fluorite CaF₂, under uniaxial strain of -2.25% in the [111] direction
functional: HSE12s
calculated energy band gap: 9.99 eV
experiment: unstrained CaF2 (Fm-3m): band gap 12.6 eV

Ca-Sr-Ag-Ga compound CaSrAgGa (No. 216)
functional: HSE06
calculated energy band gap: 0.00 eV

Li₂BeSnS₄ (lithium beryllium tin sulfide) (No. 82)
functional: r2SCAN
calculated energy band gap: 3.04 eV

zinc-blende InP, under uniaxial strain of +2.4% in the [110] direction
functional: r2SCAN
atomic volume: 26.0 Å³/atom
experiment: unstrained InP (F-43m): volume 25.03 Å³/atom (diffraction)

Ni-Cu-Bi compound NiCuBi₂ (No. 164)
functional: PET-OMat-S (machine-learned potential)
minimum optical phonon frequency ω_min at the Γ point (imaginary modes negative): 77.88 1/cm

GaAl₆P₇ (gallium aluminum phosphide) (No. 160)
functional: r2SCAN
calculated energy band gap: 1.83 eV

Ca-Sn compound CaSn (No. 63)
functional: PBEsol
shear sound speed (polycrystalline): 2.315 km s⁻¹
Debye characteristic temperature from elastic data: 248.3 K

Zn₃Ca₂SSe₄ (No. 160)
functional: r2SCAN
calculated energy band gap: 1.95 eV

Al₃Hg₃S₃IBr₂ (No. 157)
functional: SOGGA
ΔHf: -0.68 eV per atom

Fe-Co-Pt-Ni compound Fe₂CoPtNi₂ (No. 99), biaxially strained by -0.8% in the (110) plane
functional: PBEsol+SOC
average DOS within approximately ±0.2 eV of the Fermi level: 1.006 states/eV per atom
largest on-site spin moment: 2.693 Bohr magnetons
magnitude of the largest atomic orbital magnetic moment: 0.071 Bohr magnetons

In₄ZnN₄S (No. 160)
functional: PET-OMAD-S (machine-learned potential)
atomic volume: 16.2 Å³/atom

InScSSe (No. 160)
functional: PBEsol
atomic volume: 23.0 Å³/atom

D019 Co₃W, biaxially strained by -2% in the (0001) plane
functional: r2SCAN
minimum optical phonon frequency ω_min at the Γ point (imaginary modes negative): 110.2 1/cm

Ca2Mn4PbGe3 (Amm2)
functional: PBEsol
remark: without LO-TO splitting
highest Γ-point phonon frequency: 294 1/cm

Hf4C3N (P4/mmm)
functional: r2SCAN
ΔHf: -1.38 eV per atom

Rb2AsPS4 (P1)
functional: PBEsol
ε(0): 7.9

ScInSe₂ (scandium indium selenide) (No. 194), +2% biaxial strain in (0001), no Poisson relaxation
functional: HSE06
mean nearest-neighbour distance: 2.883 angstrom
shortest Sc nearest-neighbour distance: 2.745 angstrom
longest Sc–X distance (X = first-shell neighbor): 2.745 angstrom

SrThBr₆ (strontium thorium bromide) (No. 148)
functional: HSE06
calculated direct band gap: 5.556 eV

GaMo₂C MAX phase, uniaxial [11̄00] strain of +2%, laterally clamped
functional: OFR2
calculated energy band gap: 0.00 eV
experiment: unstrained GaMo2C (P63/mmc): band gap 0 eV (a metal, no gap)

α-RuP₄
functional: HSE06@PBE
calculated direct band gap: 1.488 eV
experiment: band gap 0.38 eV (r, CdP4 type, powder, 300 to 500 K, thermal gap, twice the resistivity activation energy, resistivity vs temperature)

ZnCdSeTe (No. 24), pressurized to 8 GPa
functional: PBE0-1/3
minimum optical phonon frequency ω_min at the Γ point (imaginary modes negative): 30.18 1/cm

W2Ag (Fmmm)
functional: EAM (force field)
minimum optical phonon frequency ω_min at the Γ point (imaginary modes negative): 54.22 1/cm

Co₂Cd₂Ge (cobalt cadmium germanide) (No. 164)
functional: r2SCAN
theoretical density: 8.757 g/cc
mean nearest-neighbour distance: 2.488 angstrom
length of lattice vector a: 4.019 angstrom
unit-cell parameter c: 5.631 angstrom
avg. NN distance at the Cd site (11 neighbors): 2.864 angstrom

Hf3Te2SH3Br3 (Cm)
functional: r2SCANh
remark: doubtful: it includes the strain energy of another functional's geometry
E_mix (ref. HfSHBr and HfTeHBr, both R3m): -1.495 meV atom⁻¹

Zr-Cu-In compound ZrCuIn (No. 216)
functional: PBEsol
atomic volume: 19.4 Å³/atom

AlBAsSb (No. 160)
functional: LDA
calculated energy band gap: 0.00 eV

Sc₆P₃TeSe₂ (No. 12)
functional: vdW-DF3-opt1
average DOS within approximately ±0.4 eV of the Fermi level: 0.408 states/eV per atom

Ba₂LaRuO₆ (barium lanthanum ruthenium oxide) (No. 2)
functional: WC
remark: not the ground state
magnetization M: 0.30 Bohr magnetons per atom

4H-SiC, starting from the P63mc structure
functional: r2SCAN
Hill shear modulus: 203.7 GPa
isotropic Young's modulus in the Voigt–Reuss–Hill (VRH) scheme: 470.7 GPa
elastic stiffness coefficient c11: 527.9 GPa
elastic stiffness coefficient c12: 108.6 GPa
elastic stiffness coefficient c13: 49.36 GPa
experiment: Young's modulus 480 GPa (4H, single crystal, 298 K, p-type layer, doubly-clamped beams, resonant beam frequency), C11 507 GPa (4H, 298 K, Brillouin scattering), C12 95 GPa (hexagonal (4H, 6H), single crystal, one value given for both 4H and 6H), C13 52 GPa (4H, 300 K); SiC (alpha, P63mc): shear modulus 192 GPa (293 K)

Hf2SnS6 (P-3m1)
functional: LDA
calculated direct band gap: 1.464 eV

TiVNi (I4mm)
functional: r2SCAN
theoretical density: 6.543 g/cc
mean nearest-neighbour distance: 2.563 angstrom
length of lattice vector a: 2.695 angstrom
unit-cell parameter c: 11.01 angstrom
avg. NN distance at the V site (14 neighbors): 2.801 angstrom

AlB2-type HfB2 (P6/mmm)
functional: LAK
atomic volume: 10.0 Å³/atom
experiment: volume 9.90 Å³/atom (diffraction)